With DFT (PBEsol), we obtain for the (11-20) surface of Pb2CGe [R3m] (4.1 Å film) an ionization energy of 4.46 eV. With DFT (PBEsol), we obtain for a 2D form of W₂MoS₅Se (remark: doubtful) an ionization energy of 5.84 eV. With hybrid DFT (HSE06), we obtain for a 2D form of Sb₂Te₃ [R-3m, no. 166] (1-layer) an ionization energy of 5.11 eV. With DFT (PBEsol), we obtain for the (100) surface of SnSiO4 [I-4] (7.9 Å film) an ionization energy of 8.42 eV. With hybrid DFT (HSE06), we obtain for the (110) surface of ZnTe [F-43m] (10.9 Å film) an ionization energy of 5.72 eV. Experimentally, it has an ionisation energy of 5.76 eV ((110) face). Calculations on the (100) Ge₄S₃Se₅ surface [C2, no. 5] (10.2 Å slab) with DFT (PBEsol) yield an ionization energy of 5.58 eV. Calculations on the (100) GeSiO₄ surface [Pmn2₁, no. 31] (7.0 Å slab) with DFT (LDA) yield an ionization energy of 7.20 eV. With DFT (LDA), we obtain for a 2D form of ZrSSe [R3m, no. 160] (1-layer) (remark: doubtful) an ionization energy of 6.71 eV. With DFT (PBEsol), we obtain for a neutral Te vacancy in a sheet of MoTe2 (36-atom cell) an ionization energy of 4.96 eV. With DFT (PBEsol), we obtain for the (100) gamma-TaNO surface (12.4 Å slab) an ionization energy of 6.92 eV. With DFT (r2SCAN), we obtain for the (0001) surface of quartz (SiO₂) [P3₁21, no. 152] (9.1 Å slab) an ionization energy of 8.70 eV. Measurements on SiO2 (amorphous) find an ionisation energy of 9.4 eV. Calculations on the (111) antifluorite Li₂S surface [Fm-3m, no. 225] (13.2 Å slab) with HSE03 yield an ionization energy of 5.23 eV. With HSEsol, we obtain for the (110) cubic InN surface (8.9 Å slab) an ionization energy of 5.95 eV. With HSE06@PBE, we obtain for a 2D form of orthorhombic GeSe (1-layer) an ionization energy of 4.75 eV. Measurements on GeSe (orthorhombic (GeS-type, Pnma)) find an ionisation energy of 5.47 eV (photoemission). Calculations on the (10-10) surface of lithium chloride LiCl [P6₃mc, no. 186] (10.2 Å slab) with PBE+D3(BJ) yield an ionization energy of 7.66 eV. Calculations on the (10-10) ZrSiC₂ surface [P6₃mc, no. 186] (8.5 Å slab) with DFT (PBE) yield an ionization energy of 3.10 eV. With DFT (LDA), we obtain for the (100) surface of zirconium oxide ZrO₂ [P4₂/nmc, no. 137] (5.3 Å slab) an ionization energy of 4.88 eV. With DFT (LDA), we obtain for a 2D form of SnPt₂S₃Se₃ [Cm, no. 8] (1-layer) (remark: doubtful) an ionization energy of 5.69 eV. Calculations on a film, in (110) orientation, of Mg-Pb compound Mg₂Pb (~10 Å thick, outermost Pb replaced by Sn) with DFT (PBE) yield an ionization energy of 3.60 eV. With DFT (PBEsol), we obtain for the (100) surface of sodium lithium carbide NaLiC₂ [Imm2, no. 44] (6.1 Å slab) an ionization energy of 5.03 eV. With DFT (PBEsol), we obtain for the neutral v_W defect in a sheet of tungsten sulfide WS₂ (simulation box of 36 atoms) an ionization energy of 5.58 eV. With hybrid DFT (HSE06), we obtain for the (11-20) TiSiC₂ surface [P3m1, no. 156] (4.8 Å slab) an ionization energy of 4.44 eV. Calculations on a film, in (101) orientation, of rubidium indium telluride RbInTe₂ (~8 Å thick, outermost Rb replaced by Au) with rVV10 yield an ionization energy of 5.27 eV. With optB88-vdW, we obtain for the (101) Bi₂O₂Se surface [I4/mmm, no. 139] (7.4 Å slab) an ionization energy of 4.85 eV. As measured, Bi2O2Se (I4/mmm) has an ionisation energy of 5.1 eV (n-type, valence band level). With DFT (PBE), we obtain for a sheet of Zr4Se4TeS3 (remark: doubtful) an ionization energy of 5.61 eV. With DFT (LDA), we obtain for the (010) SnGe₃Se₂Te₂ surface [Cm, no. 8] (6.2 Å slab) an ionization energy of 4.86 eV. Calculations on a 2D form of GeS with DFT (PBE) yield an ionization energy of 5.06 eV. Calculations on the (11-20) surface of CdSnSb2 [R3m] (9.4 Å film) with DFT (PBEsol) yield an ionization energy of 4.48 eV. Calculations on the (11-20) SnGe₂SSe₂ surface [P3m1, no. 156] (7.9 Å slab) with WC yield an ionization energy of 4.82 eV. Calculations on the (100) surface of Sc3InN4 [I4/mmm] (11.3 Å film) with AM05 yield an ionization energy of 3.70 eV. With DFT (PBE), we obtain for the (11-20) surface of barium strontium oxide BaSrO₂ [R-3m, no. 166] (9.6 Å slab) an ionization energy of 2.79 eV. Calculations on the (110) RbKBrI surface [P4/mmm, no. 123] (3.5 Å slab) with HSE03 yield an ionization energy of 6.20 eV.